{"compound": "stannite CZGS", "space_group": "I-42m, tetragonal", "system": "+1% uniaxial deformation along [001]", "method": "PBEsol", "harmonic mean of the directional hole effective masses [m0]": 0.245, "median optical transition energy E_med [eV]": 4.031, "strain energy [meV atom⁻¹]": 0.323, "uniaxial stress (tension positive) [GPa]": 0.610}
{"compound": "orthorhombic Co5 Mo1 Pt6", "space_group": "Immm, orthorhombic", "method": "r2SCAN", "remark": "doubtful", "mean density of states in a window of roughly ±0.4 eV centred on EF [states/eV per atom]": 0.721, "spin polarisation in the vicinity of the Fermi level [%]": -41.53, "highest spin magnetic moment among all atomic sites [μB]": 2.106}
{"compound": "Cd4HgSe5", "space_group": "I4/mmm", "method": "PET-OMat-S (machine-learned potential)", "bulk modulus B [GPa]": 58}
{"compound": "1T-TaTe2", "space_group": "P-3m1", "method": "rev-vdW-DF2", "calculated band-gap energy [eV]": 0.00, "measured": "TaTe2 (C2/m): band gap 0 eV (metallic, no gap)"}
{"compound": "monoclinic Ga1 Mg1", "space_group": "C2/m, monoclinic", "system": "-0.8% uniaxial deformation along [001]", "method": "LAK", "calculated band-gap energy [eV]": 0.00}
{"compound": "trigonal S7 Se1 Sn2 Ta2", "space_group": "P3m1, trigonal", "method": "rVV10", "average volume per atom [Å³/atom]": 22.1}
{"compound": "monoclinic C1 N2 Nb2 W2", "space_group": "C2, monoclinic", "system": "C2 ordering", "method": "r2SCAN", "enthalpy of formation [eV per atom]": -0.53}
{"compound": "monoclinic La2 Nb1 O8 Ta1", "space_group": "C2, monoclinic", "method": "r2SCAN", "enthalpy of formation [eV per atom]": -3.53}
{"compound": "CTe2", "space_group": "Pbcn", "system": "at 2 GPa", "method": "PET-MAD-S 1.6+D3(BJ) (machine-learned potential)", "remark": "without LO-TO splitting", "top zone-centre optical mode [cm⁻¹]": 1040}
{"compound": "hexagonal Ge2 Nb1 V1", "space_group": "P-6m2, hexagonal", "system": "P = 5 GPa", "method": "MACE-MPA-0 (machine-learned potential)", "average volume per atom [Å³/atom]": 16.2}
{"compound": "tetragonal Cd1 Li2 Si1 Te4", "space_group": "I-42m, tetragonal", "method": "PBEsol", "mass density [g cm⁻³]": 4.642, "mean nearest-neighbour distance [Å]": 2.605, "unit-cell edge length a [Å]": 6.150, "lattice constant c [Å]": 12.58, "average distance from the Cd site to its 4 nearest neighbors [Å]": 2.832}
{"compound": "orthorhombic C1 Co1 Ge1 Sc1", "space_group": "Pmc2_1, orthorhombic", "method": "PBEsol", "average volume per atom [Å³/atom]": 13.9}
{"compound": "Sn3Si6C", "space_group": "Imm2", "system": "+0.5% biaxial strain in the (001) plane", "method": "WC", "remark": "doubtful: the k-mesh, or the interpolation on it, may be too coarse", "mean density of states in a window of roughly ±0.2 eV centred on EF [states/eV per atom]": 0.130}
{"compound": "monoclinic Ni1 Pt1 Ru4", "space_group": "Pm, monoclinic", "system": "Pm ordering", "method": "HSE06", "calculated band-gap energy [eV]": 0.00}
{"compound": "tetragonal Ga5 Hf1 Mn2", "space_group": "I4/mmm, tetragonal", "system": "antiferromagnetic order between adjacent (100) planes", "method": "PBEsol", "net magnetization [μB per atom]": 0.00}
{"compound": "VIr4Co3", "space_group": "I4/mmm", "method": "PBEsol+SOC", "mean density of states in a window of roughly ±0.2 eV centred on EF [states/eV per atom]": 1.131, "highest spin magnetic moment among all atomic sites [μB]": 1.368, "maximum magnitude of the site-projected orbital moment [μB]": 0.069}
{"compound": "rhombohedral F6 Fe1 Li1", "space_group": "R-3, rhombohedral", "method": "RS-DDH", "highest spin magnetic moment among all atomic sites [μB]": 2.876}
{"compound": "orthorhombic Ag1 Cu1 Pd1 S4", "space_group": "Imma, orthorhombic", "method": "WC", "mean density of states in a window of roughly ±0.4 eV centred on EF [states/eV per atom]": 0.495}
{"compound": "tetragonal Ca1 O6 Pb2 Ti1", "space_group": "P4mm, tetragonal", "method": "PBEsol", "average volume per atom [Å³/atom]": 14.0}
{"compound": "monoclinic C4H4Cl2HgN2O", "space_group": "P2_1/c, monoclinic", "system": "P = 6 GPa", "method": "r2SCAN+D3(BJ)", "calculated Eg^dir [eV]": 3.112}
{"compound": "tetragonal Al1 Mo4 Ti5", "space_group": "P4/mmm, tetragonal", "method": "EAM (force field)", "frequency of the lowest Γ-point optical mode (negative values denote imaginary frequencies) [cm⁻¹]": 66.78}
{"compound": "trigonal Au1 In9 Ni5", "space_group": "P31m, trigonal", "method": "r2SCAN", "calculated band-gap energy [eV]": 0.00}
{"compound": "tetragonal Al2 Fe2 Ir2 Mn1 Ti1", "space_group": "P-4m2, tetragonal", "method": "WC", "average volume per atom [Å³/atom]": 12.8}
{"compound": "trigonal Bi1 Cu2 La1 O4", "space_group": "P-3m1, trigonal", "method": "SevenNet-l3i5 (machine-learned potential)", "average volume per atom [Å³/atom]": 18.0}